Simulation summary

Calculations on Mo4S3Se3Te2 [No. 6] with HSE06@PBE yield a calculated energy band gap of 0.9 eV.

With PBE+D3(BJ), we obtain for GePtS2Se2 [P3m1] (+1.5% biaxial strain in the (0001) plane) a calculated energy band gap of 0.0 eV.

Calculations on CuPt-ordered Ga2PAs (ε_biax = +1.5% in the (11-20) plane, all other strains zero) with DFT-PBE yield a calculated energy band gap of 0.4 eV. Experiment gives unstrained Ga2PAs (alloy, F-43m) a band gap of 2.0 eV (300 K).

With mBJ, we obtain for LiHV2O6 [No. 146] (pressurized to 1.5 GPa) a calculated energy band gap of 2.6 eV.

Calculations on rocksalt hafnium nitride [No. 225] (pressurized to 4.5 GPa) with DFT-PBEsol yield a calculated energy band gap of 0.0 eV. Experiment gives HfN (Fm-3m) at ambient pressure a band gap of 0 eV (a metal, no gap).

With DFT (r2SCAN), we obtain for Ta2Mo2TiC5 [No. 139] a calculated energy band gap of 0.0 eV.

With HSE06@PBE, we obtain for Ge5SiN8 [F-43m] a calculated energy band gap of 3.0 eV.

Calculations on cubic potassium hexabromostannate [No. 225] (-0.8% equibiaxial strain in (001)) with PBE0@PBE yield a calculated energy band gap of 2.9 eV.

Calculations on NiCoSi2 [No. 123] (using the IrCoSi2 cell parameters) with DFT-PBEsol yield a calculated energy band gap of 0.0 eV.

With TPSS, we obtain for HfZrCN [P21/m] a calculated energy band gap of 0.0 eV.

Calculations on PbCd2S3 [No. 9] with HSE06@PBE yield a calculated energy band gap of 2.6 eV.

With GW (G₀W₀@PBE), we obtain for tetragonal BaTiO3 [P4mm] (+1.5% biaxial strain in the (100) plane) a calculated energy band gap of 3.3 eV. Experiment gives unstrained BaTiO3 (tetragonal, P4mm) a band gap of 3.3 eV.

With PBE+U, we obtain for half-Heusler VFeSb a calculated energy band gap of 0.9 eV.

Calculations on CdZn3S4 [No. 156] with HSE06@PBE yield a calculated energy band gap of 2.5 eV. Experimentally, Cd0.25Zn0.75S (alloy, P63mc) has a band gap of 3.2 eV (film, optical absorption).

With DFT-PBEsol, we obtain for SnWO5 [No. 107] a calculated energy band gap of 2.0 eV.

With hybrid DFT (HSE06), we obtain for a two-dimensional crystal of ScGeInTe4 a calculated energy band gap of 0.0 eV.

Calculations on LiAgTa2O6 [No. 146] (-1.5% equibiaxial strain in (0001)) with HSE06@PBE yield a calculated energy band gap of 4.1 eV.

Calculations on FeCu [I41/amd] with vdW-DF-cx yield a calculated energy band gap of 0.0 eV.

Calculations on Na2HgO2 [No. 139] (under +3.6% shear between [100] and [001]) with DFT-PBEsol yield a calculated energy band gap of 1.6 eV.

Calculations on WMoN2 [No. 156] with DFT (LDA) yield a calculated energy band gap of 0.0 eV.

Calculations on LiAgS [No. 129] with DFT-PBEsol yield a calculated energy band gap of 0.9 eV.

Calculations on a two-dimensional crystal of tin monoselenide with DFT-PBEsol yield a calculated energy band gap of 0.9 eV.

With PBE0@PBE, we obtain for In4Se3S [No. 156] (-2% equibiaxial strain in (0001)) a calculated energy band gap of 2.1 eV.

With hybrid DFT (HSE06), we obtain for Pb3HfTi2O9 [No. 99] a calculated energy band gap of 3.1 eV.